HSE06 hybrid DFT run on Co2Ag3Al3 (space group P4/mmm), at 5 GPa finished: calculated bandgap = 0.00 eV
HSE06 hybrid DFT run on Pb2HfTiO6 (space group P4/mmm) finished: calculated bandgap = 2.87 eV
HSE06+D3(BJ) run on Hf2S3Se (space group Fmm2), under 12 GPa finished: calculated bandgap = 0.00 eV
HSE06@PBE run on 2H-LiTaS2 (space group P63/mmc), -1.5% uniaxial strain along [1-100], other dimensions held finished: calculated bandgap = 1.10 eV
HSE06+D3(BJ) run on perfluoronaphthalene (C10F8), uniaxial strain ∥ [010]: +0.8% finished: calculated bandgap = 4.07 eV
r²SCAN+rVV10 run on In2C3N6 (space group C2/m) finished: calculated bandgap = 1.62 eV
r2SCAN meta-GGA run on Cu2AlGaO4 (space group P-6m2) finished: calculated bandgap = 1.62 eV [experiment: CuAl0.5Ga0.5O2 (alloy, R-3m): band gap 2.84 eV (optical absorption)]
r2SCAN meta-GGA run on La2V2C3 (space group C2/m), with the lattice vectors of La2Cr2C3 finished: calculated bandgap = 0.00 eV
HISS run on Fe3Co4Sn2 (space group P-3m1) finished: calculated bandgap = 0.00 eV
HSE06 hybrid DFT run on chalcopyrite-type zinc germanium phosphide, uniaxial strain ∥ [110]: +1% finished: calculated bandgap = 1.95 eV [experiment: unstrained ZnGeP2 (I-42d): band gap 2.0 eV (single crystal, absorption edge and electroreflectance)]
B1WC run on C2H6N10O2 (space group P-1), (001)-plane biaxial strain: +2% finished: calculated bandgap = 4.67 eV
HSE06 hybrid DFT run on Ti3NbCoAl5 (space group P4mm), uniaxial strain ∥ [001]: -3% finished: calculated bandgap = 0.00 eV
DFT-LDA run on MnFe3Si4 (space group R3) finished: calculated bandgap = 0.00 eV
HSE06 hybrid DFT run on BaBiS3 (space group Pm-3m) finished: calculated bandgap = 0.00 eV
HSE06 hybrid DFT run on ilmenite-type zinc metastannate (space group R-3), shear strain of +0.75% between the [11-20] and [0001] directions finished: calculated bandgap = 3.29 eV [experiment: unstrained ZnSnO3 (R-3): band gap 3.7 eV (powder, optical absorption)]
HSE06 hybrid DFT run on WRu3CoSi5 (space group P4mm) finished: calculated bandgap = 0.00 eV
GGA-PBEsol run on NpOs2Si2 (space group I4/mmm) finished: calculated bandgap = 0.00 eV
HSE12s run on rhombohedral LaAlO3 (space group R-3c) finished: calculated bandgap = 5.57 eV [experiment: band gap 5.6 eV (perovskite)]
vdW-DF3-opt2 run on SrCa3O12 (space group C2) finished: calculated bandgap = 2.31 eV
N12-SX run on boron triiodide (space group P6_3/m), under 4 GPa finished: calculated bandgap = 3.08 eV
DD-RSH-CAM run on Na2SnI4 (space group Cmmm) finished: calculated bandgap = 3.61 eV
HSE06 hybrid DFT run on CdZn5STe3Se2 (space group Pm), with the lattice vectors of MgZn5STe3Se2 finished: calculated bandgap = 1.69 eV
HSE06+D3 run on CCl3F3Ge (space group C2/m) finished: calculated bandgap = 6.45 eV
HSE06 hybrid DFT run on Au3NbTe4 (space group P-42m) finished: calculated bandgap = 0.00 eV